Simulation summary

We ran r²SCAN+D3(BJ)-ATM on Pt3S2Se4 (space group P3m1) (+1% (0001) biaxial strain) (remark: doubtful: it relaxed to a cell whose proportions differ from the given one's by over 8%) and found that its strain energy per atom is 2.304 meV/atom and its average in-plane stress (tensile positive) is 1.770 GPa.
We ran DFT-PBEsol on KMgYN2 (space group P-4m2) (at a pressure of 3 GPa) and found that its static dielectric constant is 10.2.
When δ2-molybdenum mononitride (uniaxial strain ∥ [11-20]: +4.5%) is calculated with DFT-PBE, the density of electronic states g(E) within roughly 0.2 eV on either side of the Fermi level is 0.487 states/eV per atom, the avg. Fermi velocity vF is 6.611 10⁵ m/s, the strain energy per atom is 26.46 meV/atom and the uniaxial normal stress (compression negative) is 18.09 GPa.
When K2PdC2 (space group P-3m1) (+2.4% uniaxial strain along [0001], other dimensions held) is calculated with PET-MAD-S 1.6 (machine-learned potential) (remark: without LO-TO splitting), the ω_max(Γ) is 1774 cm-1. In experiments on unstrained K2PdC2 (P-3m1), the highest zone-centre phonon is 1850 cm⁻¹ (powder, Raman).
We ran GFN1-xTB (tight binding) on Pb6CdZnSe8 (space group P2/m) and found that its bulk modulus is 72 GPa.
We ran mBJ on Al4PAs3 (space group I-42m) and found that its electron effective mass m* is 0.35 m_e.
We ran DFT-PBEsol on Fe2CoMn (space group R3m) (-1.5% (0001) biaxial strain) and found that its calculated E_gap is 0.00 eV.
When ScNi6AsP3 (space group P-6m2) (uniaxial strain ∥ [0001]: -1.2%) is calculated with rev-vdW-DF2, the cell volume per atom is 12.4 Å³/atom.
We ran DFT (r2SCAN) on TiTa3NbC5 (space group R3m) and found that its density of electronic states g(E) within roughly 0.2 eV on either side of the Fermi level is 0.276 states/eV per atom.
We ran CHGNet 0.3.0+D3(BJ) (machine-learned potential) on vacancy-ordered double perovskite rubidium hexabromostannate (-0.75% (001) biaxial strain) and found that its strain energy per atom is 0.142 meV/atom and its average in-plane stress (tensile positive) is -0.093 GPa.
When 4H-silicon carbide (+2.4% (0001) biaxial strain, out-of-plane dimension fixed) is calculated with DFT-PBE (remark: without LO-TO splitting), the ω_max(Γ) is 867 cm-1. As measured, unstrained SiC (3C (zinc blende), F-43m) has a highest zone-centre phonon of 797.5 cm⁻¹ (292 K, FTIR reflectance).
When Ni6BC2 (space group P-62m) is calculated with MACE-MPA-0 (machine-learned potential), the lowest zone-centre optic mode frequency (negative when imaginary) is -182.3 cm-1.